Calculated properties

Ca<sub>3</sub>FeO<sub>4</sub> [Pmmm]
functional: HSE06
calculated VBM–CBM gap: 2.2 eV

Pt2IrO6 [Pmma], no spin
functional: r²SCAN
heat of formation: -0.7 eV per atom

tantalum(II) oxide (TaO) [R-3m]
functional: the learned potential PET-MAD, at its own relaxed structure and not DFT's
equilibrium volume predicted by a machine-learned interatomic potential: 14.11 Å^3/atom
formation energy ΔE<sub>f</sub> with structures relaxed and evaluated by a machine-learned interatomic potential: -2.039 eV per atom
energy relative to competing phases from a machine-learning potential at its own optimized geometries: 134 meV atom⁻¹
measured: TaO (Fm-3m): volume 10.81 Å³/atom (diffraction)

aluminium telluride (Al<sub>2</sub>Te<sub>3</sub>) [P2<sub>1</sub>/m]
functional: r²SCAN+rVV10
V/N: 33 Å^3/atom

CuFeSc<sub>2</sub>O<sub>5</sub> [P-6m2]
functional: r²SCAN
magnetization allowing for noncollinear spins: 0.00 T
stabilisation of the most favourable collinear or non-collinear magnetic structure with respect to FM: 336 meV per magnetic atom

NiHf<sub>2</sub>O<sub>6</sub> [P2<sub>1</sub>2<sub>1</sub>2]
functional: r²SCAN+U
V/N: 11 Å^3/atom

Sr<sub>2</sub>O(O<sub>3</sub>) [Cm]
functional: r²SCAN
magnetization M: 0.0 μB per atom

corundum-type indium sesquioxide [R-3c]
functional: r²SCAN
heat of formation: -1.8 eV per atom
measured: formation enthalpy -925.92 kJ/mol (α, 298 K)

HfOsIrGa [F-43m]
functional: r²SCAN+rVV10
heat of formation: -0.7 eV per atom

Mn<sub>3</sub>Al<sub>5</sub> [I-42d]
functional: r²SCAN
volumetric mass density: 4.39 g/cm3
energy above the lowest-energy combination of other phases: 21 meV atom⁻¹
cohesive energy: 3.72 eV per atom
DOS at E<sub>F</sub>: 0.32 per eV per atom

SrMn<sub>2</sub>GaGe(1 0 4) surface [I4mm]
functional: r²SCAN
surface energy per unit area: 1.1 J/m^2

Zn<sub>3</sub>AlAs<sub>3</sub> [P6<sub>3</sub>/mmc]
functional: the learned potential PET-MAD, at its own relaxed structure and not DFT's
equilibrium volume predicted by a machine-learned interatomic potential: 19.94 Å^3/atom
formation energy ΔE<sub>f</sub> with structures relaxed and evaluated by a machine-learned interatomic potential: -0.171 eV per atom
energy relative to competing phases from a machine-learning potential at its own optimized geometries: 168 meV atom⁻¹